First-principles data

FeNiCdZn [Pmm2], biaxially strained by -1.2% in the (001) plane by DFT-PBE => calculated band gap 0.00 eV
ordered In0.75Ga0.25N [P3m1] by DFT-PBE => formation energy 0.00 eV/atom
Na3As-type trilithium phosphide, biaxially strained by +1% in the (11-20) plane by GW (G0W0 from PBE) => calculated band gap 1.49 eV
CdBe5Se6 [P3m1] by DFT-PBEsol (remark: without LO-TO splitting) => highest zone-center phonon 563 cm-1
GaAlN2 [P3m1], -1% uniaxial strain along [1-100] by DFT-PBE => volume 11.1 Å³/atom
NaNbO3 (sodium metaniobate) [Amm2], -2% axial strain in the [010] direction by DFT-PBEsol => energy relative to the unstrained cell 3.092 meV/atom, uniaxial stress, positive in tension -4.017 GPa
MoN [P-62m] by PBE+SOC => density of states within about 0.2 eV of the Fermi level 0.871 states/eV per atom
SnMgS2 [P4mm], at 4 GPa by rev-vdW-DF2 => volume 21.4 Å³/atom
ScSi2NbO8 [I-4m2] by DFT-PBEsol => calculated band gap 2.97 eV
AlTaS4 [Cmmm], -1% uniaxial strain along [100] by MACE-MPA-0 (machine-learned potential) => energy relative to the unstrained cell 1.281 meV/atom, uniaxial stress, positive in tension -2.002 GPa
CoNi3GeSi3 [Pm] by DFT-PBEsol => formation energy -0.52 eV/atom
β-gallium mononitride by DFT-PBEsol => shear modulus (Hill average) 106.9 GPa, Young's modulus (Hill average) 269.7 GPa, energy relative to the wurtzite structure 5.84 meV/atom, Poisson's ratio (Hill average) 0.261, Vickers hardness (empirical estimate) 16.14 GPa [expt.: Knoop hardness = 1830 kgf/mm² (zincblende); GaN (F-43m): Young's modulus = 293 GPa (film, Berkovich nanoindentation); GaN (P63mc): shear modulus = 123 GPa (isotropic average of measured elastic constants), Poisson's ratio = 0.23 (biaxial strain, survey of literature data, x-ray lattice strain)]
HfSe2 (hafnium(IV) selenide), sheet, under an in-plane biaxial strain of +1% by hybrid DFT (HSE06) => electron affinity 4.73 eV
YFe2 [Fd-3m] by RPBE => density of states within about 0.2 eV of the Fermi level 0.973 states/eV per atom, spin polarisation near the Fermi level -2.63 %, largest spin moment on one atom 1.799 μB [expt.: ordered moment = 1.77 μB (cubic, for Fe, from net magnetization and neutron Y moment)]
ordered Sn0.3Si0.2Ge0.5 [R3m] by GFN1-xTB (tight binding) => elastic constant C44 22.42 GPa, Poisson's ratio (Hill average) 0.325, Vickers hardness (empirical estimate) 3.746 GPa, longitudinal speed of sound in a polycrystal 4.400 km/s, transverse speed of sound in a polycrystal 2.239 km/s, elastic Debye temperature 252.1 K
ordered Zr0.25Ti0.75O2 [P2/m], biaxially strained by -3% in the (010) plane by DFT (r2SCAN) => lowest optical phonon at the zone centre (negative if imaginary) -110.7 cm⁻¹, mean electronic relative permittivity 6.444, long-wavelength refractive index (mean over directions) 2.538